First-principles data

| Compound | Space group | measured | Method | Result |
|---|---|---|---|---|
| orthorhombic UMgB2O7 | #57 | - | r2SCAN, of the electrons alone, at long wavelengths | index of refraction 1.739; birefringence 0.148 |
| In2(CN2)3 | C2/m | - | r2SCAN, of the electrons alone, at long wavelengths | index of refraction 1.952; birefringence 0.656 |
| MgZrNi2Bi2 | I-42d | - | r2SCAN+rVV10 | volume per atom 19.8 Å3/atom |
| monoclinic AgY2NaS4 | #10 | - | r2SCAN | enthalpy of formation -1.84 eV atom⁻¹ |
| hexagonal ordered W0.5Mo0.5Te2 | #187 | - | optB86b-vdW | enthalpy of formation -0.15 eV atom⁻¹ |
| cubic ZrSc3N4 | #221 | - | r2SCAN | enthalpy of formation -2.17 eV atom⁻¹ |
| triclinic K3LuSi2O8H2 | #2 | - | r2SCAN, at 300 K with vibrations | phonon-corrected volume V at 300 K from the r2SCAN meta-GGA 13.42 Å3/atom |
| rhombohedral Mg2BaLi2Ge2 | #166 | volume = 22.88 Å³/atom (298 K, diffraction) | r2SCAN | volume per atom 22.8 Å3/atom |
| rhombohedral potassium sodium hexafluorosilicate (KNaSiF6) | #146 | - | r2SCAN | ε(0) 6.1 |
| hexagonal YSiB | #194 | - | r2SCAN | density 4.67 g/cc; E_hull (compound itself excluded from the hull) 39 meV per atom; atomization energy per atom 5.69 eV atom⁻¹; DOS at EF 0.19 per eV per atom |
| NaScS2 | R3m | - | HSE06 | calculated band gap 2.74 eV |
| rock-salt AgF | Fm-3m | - | r2SCAN | net magnetization 0.00 μB per atom |